DFT results

Compound; Space group; System; Method; Remark; ω_max(Γ) [cm⁻¹]; expt.
ZnCd3SeTe3; R3m; -; DFT-r2SCAN; without LO-TO splitting; 212; -
HfRb2IBr5; I4mm; shear strain of +0.75% between the [110] and [001] directions; DFT-PBEsol; without LO-TO splitting; 198; -
ZnCaRb2F6; Fm-3m; with the lattice vectors of Rb2CaCdF6; DFT-r2SCAN; without LO-TO splitting; 415; -
Co2LaB2; I4/mmm; -; DFT-HSE06; without LO-TO splitting; 615; -
KNaAg2C4N4; P2/m; at 4 GPa; DFT-PBEsol; without LO-TO splitting; 2177; -
CuAgCoBr4; I-4; -; PBE0; without LO-TO splitting; 233; -
Ba2Ag2SeTeBr2; P4mm; -; HISS+SOC; without LO-TO splitting; 156; -
IrRbSe2; R-3m; -; PET-OMAD-S (machine-learned potential); without LO-TO splitting; 214; -
YbCs2Cl4; I4/mmm; -; DFT-HSE06; without LO-TO splitting; 228; -
Ca4BaTe5; C2/m; under biaxial strain of -1.5% in the (001) plane; DFT-PBEsol; without LO-TO splitting; 202; -
rock-salt magnesium selenide; -; external pressure of 4.5 GPa; DFT-PBEsol; without LO-TO splitting; 225; -
chalcopyrite copper aluminium diselenide; -; -; DFT (LDA); without LO-TO splitting; 366; -
LaAs2O4I; P4/mmm; -; MACE-MPA-0 (machine-learned potential); without LO-TO splitting; 452; -
Ga4AlP2Bi3; R3m; -; SevenNet-0 (machine-learned potential); without LO-TO splitting; 333; -
NiRh3Ca2; R-3m; +2% strain applied along the [1-100] axis; DFT-r2SCAN; without LO-TO splitting; 253; -
InAu2Pd; P4/mmm; -; PET-OMAD-S (machine-learned potential); without LO-TO splitting; 162; -
tungsten pentafluoride (WF5); C2/c; -; r2SCAN+rVV10; without LO-TO splitting; 729; WF5 (C2/m): highest zone-centre phonon 751 cm⁻¹ (powder, 295 K, ATR infrared spectroscopy)
YMg3; Pm-3m; -; DFT-r2SCAN; without LO-TO splitting; 232; -
RuLiBr6; R-3; -; DFT-HSE06; "not the ground state; without LO-TO splitting"; 232; -
Ga2S2Te; Cc; +1.5% strain applied along the [100] axis; DFT-HSE06; without LO-TO splitting; 391; -
NbPtZn; Cmcm; -; DFT-PBEsol; without LO-TO splitting; 215; -
A15 AuNb3; -; under biaxial strain of -1.5% in the (111) plane; HISS; without LO-TO splitting; 248; -
TiTaMg2; P4/mmm; -; DFT-HSE06; "doubtful; without LO-TO splitting"; 264; -
NiFeNbSi2; I-4m2; with the lattice vectors of ZrFeNiSi2; DFT-HSE06; without LO-TO splitting; 529; -